Calculated properties

rVV10 run on indium zirconium fluoride (In2ZrF6) (space group P-3m1) finished: elastic constant C13 = 13.05 GPa, elastic constant C33 = 29.62 GPa, elastic constant C44 = 16.44 GPa, Poisson's ratio (Hill average) = 0.325
r2SCAN run on Sc3Sb2Te (space group C2/m) finished: formation energy = -1.23 eV/atom
HSE06 run on Mg2ZnSn5O8 (space group Pmm2) finished: theoretical band gap = 1.69 eV
LMBJ run on MgHgTeSe (space group Pm) finished: mean electron effective mass = 0.17 m_e
PBEsol run on In3N2As (space group P3m1), C-on-N substitution (C_N) (site 1 of 2), site fraction 1/8 finished: density of states within about 0.4 eV of the Fermi level = 0.130 states/eV per atom
r2SCAN run on yttrium ruthenium oxide (YRuO4) (space group P21/c), (001) face, thickness t = 10.8 Å finished: work function = 4.59 eV
PBEsol run on SrNi4Ga2 intermetallic (space group I4/mcm) finished: elastic constant C33 = 228.7 GPa, elastic constant C44 = 29.83 GPa, Poisson's ratio (Hill average) = 0.372, longitudinal speed of sound in a polycrystal = 4.707 km/s, transverse speed of sound in a polycrystal = 2.123 km/s, elastic Debye temperature = 291.2 K
r2SCAN run on C40 TaSi2 (space group P6422) finished: elastic constant C33 = 494.1 GPa, elastic constant C44 = 148.6 GPa, Poisson's ratio (Hill average) = 0.189, longitudinal speed of sound in a polycrystal = 6.647 km/s, transverse speed of sound in a polycrystal = 4.119 km/s, elastic Debye temperature = 555.6 K; vs measured: C33 476.7 GPa (resonant ultrasound spectroscopy), C44 143.7 GPa (295 K, resonant ultrasound spectroscopy), Poisson's ratio 0.1892 (single crystal, resonant ultrasound spectroscopy), Debye temperature 465 K (calorimetric, low-temperature specific heat)
SevenNet-0 (machine-learned potential) run on La3RhAl3Sn2 (space group P-62m), (10-10) surface, 6.4 Å film finished: surface energy = 0.78 J/m2
vdW-DF3-opt2 run on Pt3TaTeSe7 (space group Pm), sheet, 1 layer (remark: doubtful) finished: work function = 4.85 eV
HSE06 run on MgSc2Au4In intermetallic (space group R-3m), (11-20) face, thickness t = 7.0 Å finished: density of states within about 0.2 eV of the Fermi level = 0.445 states/eV per atom
PBEsol run on Fe2CoPd (space group P4/mmm), Rh substituting for Co (14-fold site), 16.7% Rh finished: density of states within about 0.4 eV of the Fermi level = 0.874 states/eV per atom, spin polarisation near the Fermi level = -58.42 %, net spin moment of the cell = 45.82 μB, largest spin moment on one atom = 3.018 μB
WC run on FeCoGaSi (space group F-43m), neutral Ga vacancy, 32-atom cell, from the pure elements (remark: doubtful: it includes the strain energy of another functional's geometry) finished: formation energy = 0.74 eV
PBEsol run on SrLaBiZrO6 (space group R3) finished: bulk modulus = 92 GPa
r2SCAN run on diamond-cubic Ge (space group Fd-3m), Cr substituting for Ge, 1 in 54 finished: lattice constant a = 5.677 Å, mean distance from the doped site to its 4 nearest neighbours = 2.453 Å, change in volume per atom = 0.143 %
r2SCAN run on gallium aluminum antimonide (Ga5Al2Sb7) (space group R3m), neutral Ga vacancy (V_Ga) (site 4 of 5), supercell of 42 atoms (remark: doubtful) finished: net spin moment of the cell = 1 μB
TASK run on (11-20)-oriented Pb4SnSSe4 surface (space group R3m), thickness t = 6.4 Å finished: electron affinity = 3.17 eV
LAK run on (11-20)-oriented lithium azide surface (space group R-3m), thickness t = 9.7 Å finished: theoretical band gap = 4.02 eV
r2SCAN run on KGeO6I (space group P312) (remark: doubtful) finished: hole mass (harmonic mean over directions) = 4.942 m_e
PBEsol run on Ti2PtAl3 intermetallic (space group Imma), neutral interstitial O (O_i), relative to the pure elements, supercell of 24 atoms finished: formation energy = -2.70 eV
PBEsol run on CaRhIrSn2 intermetallic (space group P4/nmm) (remark: without LO-TO splitting) finished: highest zone-center phonon frequency = 225 cm-1
r2SCAN run on GeSi13C2 (space group Cm), Ga-on-Si substitution (Ga_Si) (site 1 of 10), site fraction 1/26 finished: lattice constant a = 12.88 Å, lattice constant b = 7.251 Å, lattice constant c = 6.397 Å, mean distance from the doped site to its nearest neighbour = 2.070 Å, change in volume per atom = 0.238 %
r2SCAN run on indium gallium arsenide (In3Ga5As8) (space group Fmm2), neutral In vacancy (V_In) (site 1 of 2), supercell of 32 atoms finished: mean outward shift of the defect site's first shell of neighbours = -0.284 Å, largest shift of a host atom = 0.311 Å
r2SCAN run on fluorite-type nickel disilicide, Mn-on-Si substitution (Mn_Si), site fraction 1/16 finished: density of states within about 0.4 eV of the Fermi level = 0.221 states/eV per atom, spin polarisation near the Fermi level = 1.76 %, net spin moment of the cell = 4.414 μB, largest spin moment on one atom = 3.741 μB
HSE06 run on Na2BiSbTe4 (space group P2/m), Ti-on-Sb substitution (Ti_Sb), site fraction 1/4 finished: theoretical widest gap near the Fermi level = 1.452 eV, theoretical gap between filled and empty levels = 1.452 eV, net spin moment of the cell = 1 μB, largest spin moment on one atom = 1.000 μB
HSE06 run on titanium molybdenum carbide (Ti2MoC3) (space group Pnma) finished: density of states within about 0.4 eV of the Fermi level = 0.255 states/eV per atom
SCAN run on NaCl-type magnesium telluride finished: onset of strong absorption (10 per μm) = 2.921 eV, reflectance at 589 nm = 26.80 %, refractive index at 589 nm = 3.147, extinction coefficient at 589 nm = 0.000, refractive index at 193 nm = 1.559, extinction coefficient at 193 nm = 2.805
vdW-DF3-opt1 run on Ba4LaO5 (space group I4), (100) surface, 17.1 Å film finished: work function = 2.51 eV
r2SCAN run on hcp aluminium, Co substitutional (Co_Al), site fraction 1/36 finished: substitution energy = -0.31 eV
HSE06 run on Pb8S5Se3 (space group P-1), neutral S vacancy (site 2 of 3), 32-atom cell finished: theoretical widest gap near the Fermi level = 0.268 eV, theoretical gap between filled and empty levels = 0.268 eV
vdW-DF-cx run on Sc6As4SeS (space group C2) finished: theoretical band gap = 0.00 eV
TASK run on YIn6 intermetallic (space group P4/nbm), (101) face, thickness t = 7.7 Å finished: density of states within about 0.2 eV of the Fermi level = 0.402 states/eV per atom